Computed values

We ran r²SCAN+rVV10 on BaCu$_{2}$Al$_{3}$ (No. 191) and found that its heat of formation is -0.24 eV/atom.

When Li13Ni9O22 (P-1) is calculated with r²SCAN, the density ρ is 4.53 g/cm³, the E$_{hull}$ (compound itself excluded from the hull) is 16 meV per atom, the cohesive energy is 4.44 eV/atom and the Fermi-level density of states is 0.12 per eV per atom.

We ran HSE06, as a correction to r²SCAN+rVV10 on the CdVO$_{3}$Cl(100) surface (No. 62) and found that its IP (HSE06) is 9.54 eV and its electron affinity χ calculated with HSE06 is 5.46 eV.

When Ba$_{2}$La$_{4}$CuPtO$_{10}$ (No. 65) is calculated with HSE (remark: the magnetic order is undecided), the magnetic moment per atom is 0.06 μB per atom.

We ran r²SCAN+U on Y3U2O10 (C2/m) (remark: the magnetic order is undecided) and found that its largest local moment is 0.53 μ_B, its magnetization is 0.06 T and its energy of the lowest non-ferromagnetic order relative to the ferromagnetic state is 0.0 meV per magnetic atom.

When AgCd$_{2}$AlSe$_{4}$ (No. 121) is calculated with DD-r²SCANH with spin-orbit coupling, the theoretical electronic band gap is 2.15 eV.

When hexagonal Sc$_{3}$In (No. 194) is calculated with r²SCAN, the largest local moment is 0.46 μ_B, the magnetization is 0.24 T, the abs(P(E$_{F}$)) is 80 % and the energy of the lowest non-ferromagnetic order relative to the ferromagnetic state is 12 meV per magnetic atom. In experiments on it, the ordered moment is 0.066 μB (for Sc, magnetisation) and the saturation moment per atom is 0.0413 μB.

When the La$_{12}$Ni$_{6}$Ga(111) surface (No. 204) (spin-restricted) is calculated with r²SCAN, the WF is 2.87 eV.

When the Pd$_{5}$Al$_{3}$(112) surface (No. 139) is calculated with r²SCAN, the E$_{surf}$ is 1.62 J m-2.

When Hf$_{2}$Ta$_{2}$VAlC$_{4}$ (No. 194) is calculated with r²SCAN, the magnetic moment per atom is 0.00 μB per atom.

When the (310) surface of Ta3Ga2N (P4132) is calculated with r²SCAN+rVV10, the E$_{surf}$ is 2.42 J m-2.

When Ti8C4O3 (R-3m) is calculated with r²SCAN, the compression modulus is 218 GPa.